First-principles data

cubic GeTe in Fm-3m; PBE; volume per atom: 27.8 Å^3/atom; vs experiment: volume = 27.27 Å³/atom (diffraction)
Ga₃In₃B₂N₈ in P3m1, no. 156; PBE; volume per atom: 11.9 Å^3/atom
Al₃GaSc₂N₆ in Cm, no. 8; PBEsol; volume per atom: 11.8 Å^3/atom
rock salt HfC; PBEsol; volume per atom: 12.2 Å^3/atom